Calculated properties

PBE run on rhombohedral Nb2Ru5TaTi2 (R-3m, No. 166) finished: volume = 15 Å³/atom
r2SCAN run on Li3MgOsO5 (C2/c) finished: volume = 9 Å³/atom
PBEsol run on TaC (P63/mmc) finished: volume = 11 Å³/atom [experiment: TaC (Fm-3m): volume 11.04 Å³/atom (diffraction)]
r2SCAN+rVV10 run on triclinic Br4I2NiSe2 (P-1, No. 2) finished: volume = 32 Å³/atom
r2SCAN run on BaMgSiO4 (P63) finished: volume = 15 Å³/atom
r2SCAN run on cubic F6LiLuRb2 (Fm-3m, No. 225) finished: volume = 15 Å³/atom
PBE run on tetragonal BiO4Pd2 (P42/mmc, No. 131) finished: volume = 14 Å³/atom
r2SCAN+rVV10 run on hexagonal AgNaRb2Se2 (P-6m2, No. 187) finished: volume = 30 Å³/atom
r2SCAN run on orthorhombic C3Co2LiLu3 (Cccm, No. 66) finished: volume = 15 Å³/atom
r2SCAN run on monoclinic AuLuS2 (P21/c, No. 14) finished: volume = 23 Å³/atom
PBEsol run on Sc2Co8Ni13B6 (Fm-3m) finished: volume = 10 Å³/atom
PBE run on cubic BaCuF2 (Fm-3m, No. 225) finished: volume = 18 Å³/atom
r2SCAN+rVV10 run on orthorhombic EuF3Li (Pnma, No. 62) finished: volume = 11 Å³/atom
r2SCAN run on hexagonal strontium disilicide (P63/mmc, No. 194) finished: volume = 23 Å³/atom [experiment: SrSi2 (P4332): volume 23.04 Å³/atom (diffraction)]
r2SCAN run on tetragonal CaFe2S4 (P4/nbm, No. 125) finished: volume = 21 Å³/atom
r2SCAN run on monoclinic Ga5O6 (C2/m, No. 12) finished: volume = 12 Å³/atom
r2SCAN+rVV10 run on orthorhombic Sb2Se3 (Pnma) finished: volume = 28 Å³/atom [experiment: volume 27.09 Å³/atom (diffraction)]
HSE06 run on triclinic BeH7Li2N3 (P1, No. 1) finished: volume = 9 Å³/atom
r2SCAN+U run on rhombohedral F27Ti7 (R-3, No. 148) finished: volume = 13 Å³/atom
r2SCAN+rVV10 run on orthorhombic Br6CsInSn2 (Pmn21, No. 31) finished: volume = 36 Å³/atom
r2SCAN run on GdRh2Pb (Fm-3m) finished: volume = 19 Å³/atom
r2SCAN run on cubic BHf2N (Fd-3m, No. 227) finished: volume = 13 Å³/atom
r2SCAN+rVV10 run on vacancy-ordered double perovskite Cs2I6Pd finished: volume = 40 Å³/atom
r2SCAN run on rhombohedral Hf3O8Rb4 (R-3m, No. 166) finished: volume = 16 Å³/atom